Computed values

crystal, space group, system, theory, remark, result, lab value
Ga8Se7S, Pm, -, PET-OMAD-S+D3(BJ) (machine-learned potential), -, frequency of the lowest Γ-point optical mode (negative values denote imaginary frequencies) 25.27 cm^-1, -
zinc-blende Si0.5Ge0.5, -, -0.75% isotropic strain within the (001) plane, Tersoff (force field), without LO-TO splitting, highest Γ-point phonon frequency 454 cm^-1, "Si0.5Ge0.5 (diamond-type random alloy, Fd-3m): highest zone-centre phonon 490 cm⁻¹ (film, 300 K, Raman scattering)"
orthorhombic ordered Sn0.5Si0.5O2, "Pmmm, orthorhombic", at p = 5 GPa, r2SCAN, -, calculated VBM–CBM gap 2.83 eV, -
orthorhombic NbRu3O8, "Cmmm, orthorhombic", -, SevenNet-l3i5 (machine-learned potential), -, frequency of the lowest Γ-point optical mode (negative values denote imaginary frequencies) 114.8 cm^-1, -
orthorhombic Sr3HfSn2S9, "Cmmm, orthorhombic", -, PET-OMat-S (machine-learned potential), -, frequency of the lowest Γ-point optical mode (negative values denote imaginary frequencies) -122.5 cm^-1, -
Hf2Ta3Nb2C7, I4mm, -, MACE-MPA-0 (machine-learned potential), -, bulk modulus K 332 GPa, -
tetragonal YPbPS, "P4/mmm, tetragonal", -1.5% isotropic strain within the (001) plane, PBE, doubtful, "near-Fermi-level density of states (DOS, window half-width ≈ 0.2 eV) 0.046 states/eV per atom", -
PtAg3CuAl3, P4mm, on the lattice of PtNi3CuAl3, PBE, -, ⟨dNN⟩ 2.505 angstrom; average Ag-site bond length (14 nearest neighbors) 2.713 angstrom, -
hexagonal NbTiN2, "P-6m2, hexagonal", -, PET-OMat-S (machine-learned potential), -, cell volume per atom 10.5 Å³/atom, -
orthorhombic GeSi2O6, "C222, orthorhombic", -0.5% isotropic strain within the (001) plane, PBE, doubtful, reciprocal of the direction-averaged inverse hole effective mass 2.890 m₀, -
rhombohedral stannic oxide, "R32, rhombohedral", -, rigid-ion Morse (force field), -, cell volume per atom 29.0 Å³/atom, SnO2 (P42/mnm): volume 11.92 Å³/atom (diffraction)
hexagonal NbAg, "P-6m2, hexagonal", -, SevenNet-0 (machine-learned potential), -, ΔHf 0.27 eV per atom, -